Simulation summary

[HSE06 hybrid DFT] rhombohedral B1 Cl2 Cs1 O3 Zn2 [R32] (remark: without LO-TO splitting): highest zone-center phonon = 1271 cm⁻¹
[PET-OMat-S (machine-learned potential)] MgCd2CoO4 [R3m] (remark: not the ground state; without LO-TO splitting): highest zone-center phonon = 577 cm⁻¹
[LDA+U] hexagonal Ag1 Al2 Cu1 O4 [P-6m2] (remark: without LO-TO splitting): highest zone-center phonon = 831 cm⁻¹
[HSE06 hybrid DFT] CrB-type TaB, -0.8% biaxial strain in the (001) plane (remark: without LO-TO splitting): highest zone-center phonon = 609 cm⁻¹
[r2SCAN meta-GGA] tetragonal rutile VO2, +2% uniaxial strain along [110] (remark: without LO-TO splitting): highest zone-center phonon = 624 cm⁻¹; vs measured: unstrained VO2 (low-temperature phase, P21/c): highest zone-centre phonon 710 cm⁻¹ (infrared-active, E perpendicular to a_m, infrared spectroscopy)
[GGA-PBEsol] triclinic Ag2 Be1 Ge1 Se1 Te3 [P1], +3% biaxial strain in the (001) plane, other dimensions held (remark: without LO-TO splitting): highest zone-center phonon = 430 cm⁻¹
[GGA-PBEsol] monoclinic Mg2 Pb1 Sn1 Te4 [P2/m] (remark: without LO-TO splitting): highest zone-center phonon = 199 cm⁻¹
[PET-OMat-S+D3(BJ) (machine-learned potential)] SnPtS4 [P-3m1] (remark: without LO-TO splitting): highest zone-center phonon = 348 cm⁻¹
[r2SCAN meta-GGA] monoclinic Cu1 Hg2 In1 Te4 [Cm] (remark: without LO-TO splitting): highest zone-center phonon = 166 cm⁻¹
[r2SCAN+D3(BJ)] monoclinic P1 S2 Se1 Zn1 [C2/m] (remark: without LO-TO splitting): highest zone-center phonon = 565 cm⁻¹
[PET-OMAD-S (machine-learned potential)] orthorhombic Au1 B2 Zr2 [Cmmm] (remark: without LO-TO splitting): highest zone-center phonon = 872 cm⁻¹
[GGA-PBEsol] cubic ordered FrBa0.5Sr0.5F3 [Fm-3m], +2% biaxial strain in the (111) plane, other dimensions held (remark: without LO-TO splitting): highest zone-center phonon = 400 cm⁻¹
[rVV10] rhombohedral Ba1 I1 Pb1 [R-3m] (remark: without LO-TO splitting): highest zone-center phonon = 114 cm⁻¹
[r2SCAN meta-GGA] orthorhombic NiGe [Pnma], -3% biaxial strain in the (001) plane, other dimensions held (remark: without LO-TO splitting): highest zone-center phonon = 313 cm⁻¹
[CHGNet 0.3.0 (machine-learned potential)] PbSnTe2 [R3m], +1.2% uniaxial strain along [1-100] (remark: without LO-TO splitting): highest zone-center phonon = 96 cm⁻¹; vs measured: unstrained Pb0.5Sn0.5Te (alloy, cubic rocksalt, Fm-3m): highest zone-centre phonon 41.13 cm⁻¹ (300 K, inelastic neutron scattering)
[SevenNet-l3i5 (machine-learned potential)] orthorhombic ordered Mg0.75Hg0.25Se [Cmmm] (remark: without LO-TO splitting): highest zone-center phonon = 249 cm⁻¹